DFT results

We ran PET-OMat-S (machine-learned potential) on KMgSb [No. 129] and found that its atomic volume is 32.6 Å3/atom. Measurements on it find a volume of 31.65 Å³/atom (diffraction).